DFT results

| formula | symmetry | case | theory | remark | result | expt. |
|---|---|---|---|---|---|---|
| MoTa$_{2}$O$_{8}$ | No. 65 | - | PET-OMAD-S (machine-learned potential) | - | B$_{0}$ 221 GPa | - |
| ordered Ba$_{1.5}$Sr$_{0.5}$PbO$_{3}$ | No. 164 | - | PBEsol+D3(BJ) | doubtful: it includes the strain energy of another functional's geometry | formation enthalpy -2.20 eV/atom | - |
| ordered IrSnSe$_{0.5}$S$_{0.5}$ | No. 7 | +2.4% biaxial strain in the (010) plane | HSE | - | volume 20.0 Å³/atom | - |
| Zn$_{2}$MgSeTe$_{2}$ | No. 156 | - | PET-OMAD-S (machine-learned potential) | - | volume 27.6 Å³/atom | - |
| In$_{2}$Cu$_{2}$Pd | No. 166 | - | r2SCAN+D3(BJ) | - | volume 15.8 Å³/atom | - |
| MoTaHfS$_{6}$ | No. 146 | - | r2SCAN+rVV10 | - | magnetic moment per atom 0.33 μ_B/atom | - |
| CdSrBaP$_{2}$ | No. 36 | - | LDA | - | calculated E$_{gap}$ 0.84 eV | - |
| W$_{4}$Ta$_{5}$ | No. 139 | - | r²SCAN | - | calculated E$_{gap}$ 0.00 eV | - |
| vacancy-ordered double perovskite cesium platinum iodide | - | - | mBJ | doubtful | directional harmonic mean hole mass ⟨1/m$_{h}$*⟩⁻¹ 1.122 m_e | - |
| MoHfZrN$_{3}$ | No. 107 | - | r²SCAN | - | formation enthalpy -1.45 eV/atom | - |
| TiWMoCo | Imm2 | on the lattice of TiNbMoCo | r2SCAN+rVV10 | - | magnetic moment per atom 0.40 μ_B/atom | - |
| cobalt monoboride | No. 62 | +4.5% shear strain between [100] and [010] | PBEsol+DMFT | - | maximum long-time d-shell magnetic moment in the paramagnetic phase 0.006 Bohr magnetons; instantaneous d-shell moment (maximum over sites) 1.404 Bohr magnetons; m*/m$_{band}$ 1.287 | - |
| Bi$_{2}$Sc$_{6}$SbTe$_{3}$ | No. 12 | -4.5% biaxial strain in the (001) plane, other dimensions held | r2SCAN+SOC | - | density of states within about 0.4 eV of the Fermi energy 0.493 states/eV per atom; total energy per atom referenced to zero strain 53.01 meV per atom; direction-averaged in-plane stress σ$_{ip}$ (positive for tension) -7.981 GPa | - |
| CuPt$_{2}$Co | No. 123 | - | EAM (force field) | - | elastic constant C$_{44}$ 89.62 GPa; Poisson's ratio ν$_{H}$ in the Hill approximation 0.372; longitudinal wave velocity of the polycrystalline aggregate 4.210 km/s; transverse elastic wave velocity in the polycrystal 1.898 km/s; elastic Debye temperature θ$_{D}$ 272.1 K | - |
| HfCo4Al5 | P4/mmm | - | LDA | - | density of states within about 0.2 eV of the Fermi energy 0.432 states/eV per atom | - |
| C$_{20}$H$_{10}$N$_{4}$S$_{2}$ | No. 2 | - | HSE06+D3(BJ) | - | calculated E$_{gap}$ 1.13 eV | - |
| Be$_{3}$PbS$_{3}$Se | No. 25 | - | GGA-PBEsol | - | volume 18.6 Å³/atom | - |
| Sn5Pb4Si | Cm | - | r²SCAN | - | density ρ 6.679 g/cc; avg. NN distance r$_{NN}$ 2.805 Å; a-axis lattice constant 15.51 Å; unit cell dimension b 4.647 Å; lattice parameter c 11.46 Å; β (conventional cell) 119.2 degrees | - |
| beta-CdUO$_{4}$ | - | +0.8% uniaxial strain along [001] | GGA-PBEsol | - | calculated E$_{g}$ (direct) 2.045 eV | - |
| NaLaZr2O6 | P4/mmm | - | GGA-PBEsol | - | formation enthalpy -3.25 eV/atom | - |
| Ru$_{8}$Co | No. 139 | - | MACE-MPA-0 (machine-learned potential) | - | formation enthalpy 0.14 eV/atom | - |
| ordered HgS$_{0.5}$Se$_{0.5}$ | No. 160 | R3m order with 50% unlike pairs | GGA-PBEsol | - | volume 27.2 Å³/atom | - |
| YBa$_{4}$SbS$_{8}$ | No. 65 | - | r²SCAN | doubtful | directional harmonic mean hole mass ⟨1/m$_{h}$*⟩⁻¹ 1.031 m_e | - |
| andalusite (Al$_{2}$SiO$_{5}$) | - | at 8 GPa | GGA-PBEsol | - | volume 10.3 Å³/atom | Al2SiO5 (Pnnm) at ambient pressure: volume 10.69 Å³/atom (diffraction) |
| Hf$_{3}$Y$_{4}$Si$_{3}$O$_{18}$ | No. 8 | - | HSE | - | calculated E$_{g}$ (direct) 5.633 eV | - |
| Ca2Pd4As3Sb | P-4m2 | on the lattice of Ba2Pd4As3Sb | r²SCAN | - | density of states within about 0.2 eV of the Fermi energy 0.489 states/eV per atom | - |
| AgCo$_{3}$Mo$_{3}$ | No. 160 | at 8 GPa | r²SCAN | - | magnetic moment per atom 0.61 μ_B/atom | - |
| Y3Rh2ZnAu2 | Ama2 | +3% shear strain between [100] and [001] | BEEF-vdW | - | density of states within about 0.4 eV of the Fermi energy 0.604 states/eV per atom | - |
| InFe$_{2}$U | No. 225 | - | MS0 | doubtful | magnetic moment per atom 0.19 μ_B/atom | - |
| La$_{2}$Na$_{2}$SbCl$_{5}$ | No. 139 | at 1 GPa | GW (G0W0@r2SCAN) | - | calculated E$_{g}$ (direct) 0.364 eV | - |
| LaIn2 | P6/mmm | on the lattice of GdIn2 | SCAN+rVV10 | - | density of states within about 0.2 eV of the Fermi energy 0.574 states/eV per atom; average v$_{F}$ 4.938 10⁵ m/s | - |
| indium tantalate | No. 18 | - | HSE | - | energy relative to the ordered P2/c structure 71.68 meV per atom | - |